formula; space group; case; functional; remark; result; experimental value
Ni3Pd; P-3m1; -; EAM (force field); -; atomic volume 12.2 A^3/atom; -
C5Hf3Nb3; Cm, #8; -; MACE-MPA-0 (machine-learned potential); -; atomic volume 12.9 A^3/atom; -
enargite-type Cu3PS4; -; -; SevenNet-l3i5+D3(BJ) (machine-learned potential); -; atomic volume 16.7 A^3/atom; volume = 17.52 Å³/atom (diffraction)
SiV; Cmmm, #65; -; r²SCAN; -; "density of electronic states g(E) within roughly 0.2 eV on either side of the Fermi level 0.636 states/eV per atom; average v_F 4.898 10⁵ m/s"; -
2H-BaMnO3; P6_3/mmc, #194; -; WC; not the ground state; highest spin magnetic moment among all atomic sites 2.629 μ_B; ordered moment = 1.31 μB (for Mn, 1.7 K, neutron powder diffraction)
HfO6Sr2Zr; Fm-3m, #225; -; HSE06@PBE; -; computed VBM–CBM gap 5.39 eV; -
Al3N6Sc2Y; C2/m, #12; -; PET-OMat-S (machine-learned potential); without LO-TO splitting; maximum zone-center phonon frequency (no LO-TO splitting) 671 cm⁻¹; -
ordered Sb2S0.5Se2.5; -; sheet; r²SCAN; -; electron affinity 4.73 eV; -
C2SiW; P3m1, #156; -3% biaxial strain parallel to (0001); GGA-PBE; -; ε_⊥ (normal to the (0001) plane) 1.541 %; -
cubic Laves phase Au2Na; -; +1.5% axial strain in the [110] direction; PET-OMAD-S (machine-learned potential); -; atomic volume 19.8 A^3/atom; unstrained Au2Na (Fd-3m): volume = 20.16 Å³/atom (diffraction)
Sn2V4C3Ge3; P3m1; on the lattice of Sn2Si4C3Ge3; GGA-PBEsol; -; "density of electronic states g(E) within roughly 0.4 eV on either side of the Fermi level 0.836 states/eV per atom; spin polarization ratio near the Fermi energy 17.76 %; highest spin magnetic moment among all atomic sites 1.847 μ_B"; -
GeO2; Pa-3, #205; -; GW (G0W0@PBE); -; computed VBM–CBM gap 1.88 eV; GeO2 (rutile, P42/mnm): band gap = 4.68 eV
InKO6Sn2; I-42m, #121; pressurized to 4 GPa; GGA-PBE; -; "length of lattice vector a 5.613 Å; c 8.123 Å; theoretical density 6.324 g/cc; average nearest-neighbor distance 2.144 Å; ⟨d_NN⟩ (Sn site, 6-fold coordination) 2.077 Å"; -
Ga2InSb3; I-4m2, #119; -; r²SCAN+D3(BJ); doubtful: the gap is so narrow that the bands may be inverted; CBM effective mass 0.02 m_e; -
PbPt5Sn; P4/mmm, #123; -; PET-MAD-S 1.6 (machine-learned potential); without LO-TO splitting; maximum zone-center phonon frequency (no LO-TO splitting) 170 cm⁻¹; -
CaO4Sn2Zn; P4mm, #99; -; rVV10; -; atomic volume 15.8 A^3/atom; -
C15 V2Zr; -; +1% biaxial strain parallel to (110); GGA-PBE; -; density of electronic states g(E) within roughly 0.2 eV on either side of the Fermi level 1.874 states/eV per atom; -
Cd2HgZnS4; P3m1; -; SevenNet-0 (machine-learned potential); -; softest optical mode frequency at q = 0 (negative if unstable) 27.46 cm⁻¹; -
Co4HfV4Zr; Cmmm, #65; -; GGA-PBEsol; -; atomic volume 14.2 A^3/atom; -
Se5Te; C2, #5; +3% biaxial strain in (010), no Poisson relaxation; PBE+D3(BJ); -; computed VBM–CBM gap 0.18 eV; -
GeHf5N8; I-4, #82; -; HSE06@PBE; -; computed direct gap E_g,dir 3.144 eV; -
L10 FeNi; P4/mmm; -; GGA-PBE; -; "density of electronic states g(E) within roughly 0.2 eV on either side of the Fermi level 0.624 states/eV per atom; average v_F 4.648 10⁵ m/s; spin polarization ratio near the Fermi energy -29.25 %; highest spin magnetic moment among all atomic sites 2.565 μ_B"; Fe0.5Ni0.5 (alloy, Fm-3m): ordered moment = 2.6 μB (for Fe, neutron diffraction and magnetometry)
Cr2F18Li6Ti; P-3m1, #164; -; r²SCAN; -; highest spin magnetic moment among all atomic sites 1.980 μ_B; -
Ga2Se2Te; -; sheet; GGA-PBE; -; density of electronic states g(E) within roughly 0.2 eV on either side of the Fermi level 0.295 states/eV per atom; -
InSe; -; sheet, +2% biaxial strain in its plane; LDA; -; softest optical mode frequency at q = 0 (negative if unstable) 69.49 cm⁻¹; -
ordered Sc0.5In0.5N; R-3m, #166; -1.5% axial strain in the [0001] direction; GGA-PBEsol; doubtful; m_h* (harmonic average over directions) 0.607 m_e; -
CdSnF6; R-3; +1.5% biaxial strain in the (0001) plane; GGA-PBE; -; atomic volume 17.3 A^3/atom; unstrained CdSnF6 (R-3): volume = 15.06 Å³/atom (diffraction)
AlO6ScY2; I4/m, #87; pressurized to 4 GPa; GGA-PBE; -; CBM effective mass 0.78 m_e; -
Ga2Ge2O5; P-3m1, #164; -; HSE06; -; computed VBM–CBM gap 1.38 eV; -
PtS4Sn; C2/m, #12; -1% biaxial strain parallel to (100); LDA; -; CBM effective mass 0.38 m_e; -
cubic HfO2; Fm-3m; -; GGA-PBE; -; "shear modulus (VRH average) 121.5 GPa; aggregate Young's modulus Y (VRH) 314.4 GPa; C11 585.5 GPa; C12 89.35 GPa; C44 71.98 GPa"; "HfO2 (P21/c): shear modulus = 109.2 GPa (powder, sonic resonance at room temperature); HfO2 (monoclinic, P21/c): Young's modulus = 246 GPa (ceramic, 298 K)"
S3SeSnTa; -; sheet, ε_biax = +1% in plane; PW91; doubtful; workfunction 5.49 eV; -